DFT results

formula & space group & case & functional & remark & result & experiment \\
\hline
monoclinic BaAg2SiS2Te2 & C2, no. 5 & - & r2SCAN & - & volume 28 Å³/atom & - \\
rhombohedral VTi2Se6 & R-3, no. 148 & - & HSE06+D3(BJ) & - & volume 20 Å³/atom & - \\
tetragonal thallium indium telluride & - & at 1.5 GPa & r2SCAN & - & lowest optical phonon at the zone centre (negative if imaginary) 23.87 cm⁻¹; mean lattice thermal conductivity at 300 K 0.655 W/(m K); lattice thermal conductivity across the c axis at 300 K 0.397 W/(m K); lattice thermal conductivity along the c axis at 300 K 1.173 W/(m K); mean lattice thermal conductivity at 300 K with a single isotope of each element 0.659 W/(m K) & TlInTe2 (I4/mcm) at ambient pressure: thermal conductivity = 0.5 W/(m K) (295 K); TlInTe2 (TlSe type, I4/mcm) at ambient pressure: thermal conductivity = 0.5 W/(m K) \\
monoclinic W2TiS5Te & Cm, no. 8 & - & HSE06+D3(BJ) & - & computed band gap 0.6 eV & - \\
rhombohedral BaCu2Al & R-3m, no. 166 & - & PBEsol & - & volume 22 Å³/atom & - \\
KSiO2H & Cmcm & - & GW (G0W0 from r2SCAN) & - & computed band gap 8.0 eV & - \\
orthorhombic GaScInN3 & Imm2, no. 44 & - & mBEEF & - & formation energy -0.6 eV/atom & - \\
tetragonal HfZrCN & I41md, no. 109 & - & BLYP & - & density of states within about 0.2 eV of the Fermi level 0.238 states/eV per atom & - \\
monoclinic CdSn2I6 & C2/m, no. 12 & - & r2SCAN+rVV10 & - & volume 39 Å³/atom & - \\
tetragonal Fr2NaBiH2F4 & I4/mmm, no. 139 & - & r2SCAN & - & static dielectric constant 11 & - \\
orthorhombic WPd2 & Immm, no. 71 & - & PBEsol & without LO-TO splitting & highest zone-center phonon frequency 228 cm-1 & - \\
cubic Ru3Rh & Pm-3m, no. 221 & - & LDA & - & formation energy 0.1 eV/atom & - \\
Hf2C & Fd-3m & - & r2SCAN & - & formation energy -0.8 eV/atom & - \\
monoclinic Na3Bi2SbTe6 & C2/m, no. 12 & - & PBEsol & doubtful: it relaxed to a cell whose proportions differ from the given one's by over 8% & formation energy -0.5 eV/atom & - \\
orthorhombic BeCdSe2 & Pmn21, no. 31 & - & HISS+SOC & without LO-TO splitting & highest zone-center phonon frequency 529 cm-1 & - \\
trigonal Na2CdSTe & P3m1, no. 156 & sheared by +3.38% between the [1-100] and [0001] axes & rVV10 & - & computed smallest direct gap 1.094 eV & - \\